Simulation summary

Calculations on DyFeCo₃Ga in Cccm with DFT-r2SCAN (remark: 4f moments left out) yield a largest atomic moment of 2.71 μB, a magnetisation of 0.93 T, a size of the spin polarisation at Fermi level of 23 % and a lead of parallel spins over the best other order of 106.5 meV per magnetic atom.
Calculations on Y3Fe2Ru4 in P-1 with DFT-r2SCAN yield a largest atomic moment of 2.92 μB, a magnetisation of 0.45 T, a size of the spin polarisation at Fermi level of 15 % and a lead of parallel spins over the best other order of 14 meV per magnetic atom.
With DFT-r2SCAN, we obtain for Nd₂Fe₄Co₁₃ in R3m (remark: 4f moments left out) a largest atomic moment of 3.01 μB, a magnetisation of 1.50 T, a size of the spin polarisation at Fermi level of 64 % and a lead of parallel spins over the best other order of 82 meV per magnetic atom.
With DFT-PBEsol, we obtain for Ti₃Cu₄ in I4/mmm (remark: the magnetic order is undecided) a largest atomic moment of 0.24 μB, a magnetisation of 0.00 T, a size of the spin polarisation at Fermi level of 0.00 % and a lead of parallel spins over the best other order of -1 meV per magnetic atom. Experiment gives Ti3Cu4 (I4/mmm) an ordered moment of 0.17 μB (single crystal, for Ti, 5 K, single-crystal neutron diffraction).
With r2SCAN+U, we obtain for Ga₄V₂O₉ in C2/m a largest atomic moment of 1.52 μB, a magnetisation of 0.00 T and a lead of parallel spins over the best other order of -12 meV per magnetic atom.
Calculations on LiMnFeO₄ in Imma with r2SCAN+U yield a largest atomic moment of 3.98 μB, a magnetisation of 0.33 T and a lead of parallel spins over the best other order of -34 meV per magnetic atom.
With DFT-r2SCAN, we obtain for TbTi₂Ga₄ in I4/mmm (remark: 4f moments left out) a largest atomic moment of 0.77 μB, a magnetisation of 0.00 T, a size of the spin polarisation at Fermi level of 0.00 % and a lead of parallel spins over the best other order of -13 meV per magnetic atom.
Calculations on FeMo₇S₁₆ in P-6m2 with r2SCAN+rVV10 (remark: the magnetic order is undecided) yield a largest atomic moment of 2.47 μB, a magnetisation of 0.05 T, a size of the spin polarisation at Fermi level of 81 % and a lead of parallel spins over the best other order of 0.0 meV per magnetic atom.